First-principles data

Within PET-OMAD-S+D3(BJ) (machine-learned potential), CdMg<sub>4</sub>S<sub>2</sub>Te<sub>3</sub> (Cm) is found to have a θ<sub>D</sub>^el of 204.8 K.
dipotassium ditelluride (Pbam) (under biaxial strain of -2.4% in the (001) plane) was studied in LDA (VWN), where its calculated smallest valence-to-conduction band gap at the same k-point equals 0.872 eV.
Ga<sub>4</sub>AlAs<sub>3</sub>N<sub>2</sub> (C2) was studied in r²SCAN, where its lowest optical-branch frequency at the BZ center (negative for an imaginary mode) equals 110.3 cm⁻¹.
RbNaMg<sub>2</sub>P<sub>2</sub> (P4mm) was studied in TPSS, where its conduction-band effective mass equals 0.21 m_e.
Ti<sub>2</sub>GaN MAX phase (in the Ti<sub>2</sub>AlN lattice) was studied in r²SCAN, where its electronic density of states near the Fermi level (within about 0.2 eV) equals 0.401 states/eV per atom.
Within r²SCAN, the cesium sodium rhodium fluoride Cs₂NaRhF₆ (Fm3̄m, No. 225) ((001) biaxial strain, ε = +1.5%) is found to have a total (electronic + ionic) dielectric constant of 6.5.
Within HSE06+BSE, strontium aluminum niobate (Fm-3m) (under biaxial strain of -1% in the (110) plane) is found to have an exciton binding energy (lowest direct state) of 0.689 eV and a RI at 589 nm (incl. excitons) of 2.196.
Within HLE16, Mg<sub>5</sub>CdHfO<sub>8</sub> (Immm) (remark: doubtful) is found to have a m<sub>h</sub>* (harmonic average over directions) of 2.081 m_e.
RbTaSI4 (C2) was studied in DD-r2SCANH, where its calculated smallest valence-to-conduction band gap at the same k-point equals 2.777 eV.
Within r2SCAN+SOC, Zr<sub>2</sub>V<sub>3</sub>Al (R-3m) is found to have a ΔH<sub>f</sub> of -0.12 eV/atom.
Within GW (G0W0@PBE), CdGa<sub>4</sub>P<sub>4</sub>Se (R3m) (-0.5% axial strain in the [0001] direction) is found to have a calculated smallest valence-to-conduction band gap at the same k-point of 2.119 eV.
Within GGA-PBEsol, BaZnS<sub>2</sub>O<sub>8</sub> (R-3) is found to have a conduction-band effective mass of 0.53 m_e.
Within rVV10, Sn<sub>2</sub>S<sub>2</sub>SeTe (P3m1) is found to have a cell volume per atom of 26.7 Å³ per atom.
Ti<sub>6</sub>Al<sub>2</sub>O (Fm-3m) was studied in MACE-MPA-0 (machine-learned potential), where its longitudinal acoustic velocity (polycrystalline average) equals 6.863 km s⁻¹, its speed of sound (shear waves, polycrystal) equals 3.099 km s⁻¹ and its θ<sub>D</sub>^el equals 419.5 K.
Within HSE, InGa<sub>2</sub>Al<sub>3</sub>P<sub>6</sub> (P-4m2) (pressurized to 1 GPa) is found to have a calculated band-gap energy of 2.25 eV.
indium gallium zinc oxide (R3m) was studied in GGA-PBEsol (remark: doubtful), where its total (electronic + ionic) dielectric constant equals 11.5.
Zn<sub>2</sub>Ga<sub>3</sub>AlO<sub>8</sub> (R-3m) (under biaxial strain of +1.5% in the (0001) plane) was studied in GGA-PBEsol, where its lowest optical-branch frequency at the BZ center (negative for an imaginary mode) equals 131.3 cm⁻¹, its ⟨ε<sub>∞</sub>⟩ equals 4.102, its n<sub>avg</sub> (long-wavelength limit, mean over directions) equals 2.025 and its double refraction (n<sub>e</sub> − n<sub>o</sub>) equals -0.038.
Cd<sub>2</sub>SSe (P-4m2) (under biaxial strain of +4.5% in the (110) plane) was studied in PET-OMAD-S (machine-learned potential), where its cell volume per atom equals 26.8 Å³ per atom.
CaLaIn<sub>4</sub> (Imm2) was studied in WC, where its electronic density of states near the Fermi level (within about 0.2 eV) equals 0.570 states/eV per atom.
Within HSE, Ca6S5Te (C2/m) is found to have a ΔH<sub>f</sub> of -2.21 eV/atom.
HfNb<sub>2</sub>Si<sub>2</sub>C<sub>5</sub> (P3m1) was studied in GGA-PBEsol, where its calculated band-gap energy equals 0.00 eV.
Ru<sub>7</sub>Rh<sub>2</sub> (P-31m) was studied in MACE-MPA-0 (machine-learned potential), where its C<sub>44</sub> equals 176.1 GPa, its ν (Hill average) equals 0.241, its longitudinal acoustic velocity (polycrystalline average) equals 7.018 km s⁻¹, its speed of sound (shear waves, polycrystal) equals 4.097 km s⁻¹ and its θ<sub>D</sub>^el equals 560.3 K.
Within GGA-PBEsol, HfS (P63/mmc) is found to have a cell volume per atom of 16.5 Å³ per atom.
10H-SiC (P3m1) (+1% uniaxial strain along [0001], other dimensions held) was studied in r²SCAN, where its lowest optical-branch frequency at the BZ center (negative for an imaginary mode) equals 93.40 cm⁻¹, its ⟨ε<sub>∞</sub>⟩ equals 6.643, its n<sub>avg</sub> (long-wavelength limit, mean over directions) equals 2.577 and its double refraction (n<sub>e</sub> − n<sub>o</sub>) equals 0.057. In the lab, unstrained SiC (phase not stated) shows an electronic permittivity of 6.7 (table mostly at 300 K). In the lab, unstrained SiC (wurtzite, P63mc) shows a refractive index of 2.654. In the lab, unstrained SiC (α (4H or 6H)) shows a size of the birefringence of 0.043 (single crystal, at 589 nm).
FrCsAgScCl6 (F-43m) was studied in r2SCAN+rVV10+SOC, where its m<sub>h</sub>* (harmonic average over directions) equals 0.961 m_e.
Within r2SCAN+D4, KBaSF (P4/nmm) is found to have a total (electronic + ionic) dielectric constant of 12.8.
Within vdW-DF-cx, zirconium digermanide (P2<sub>1</sub>/m) is found to have an electronic density of states near the Fermi level (within about 0.4 eV) of 0.298 states/eV per atom.
Ge<sub>2</sub>O<sub>3</sub> (R-3) was studied in HLE16, where its m<sub>h</sub>* (harmonic average over directions) equals 0.919 m_e.
CaSrSeTe (R3m) was studied in PET-MAD-S 1.6 (machine-learned potential), where its lowest optical-branch frequency at the BZ center (negative for an imaginary mode) equals 99.32 cm⁻¹.
Within r2SCAN+D3(BJ), LiAgGa2Se4 (I-42m) (on the lattice of LiAgGa2S4) is found to have a calculated band-gap energy of 1.70 eV. Experimentally, unstrained Li0.5Ag0.5GaSe2 (alloy, I-42d) has a band gap of 2.2 eV.
Ta5W3 (P4/mmm) was studied in DFT-LDA, where its calculated band-gap energy equals 0.00 eV.
Ti<sub>4</sub>SnGeAs<sub>2</sub>Te<sub>4</sub> (I-42m) (pressurized to 4.5 GPa) was studied in rVV10, where its cell volume per atom equals 20.4 Å³ per atom.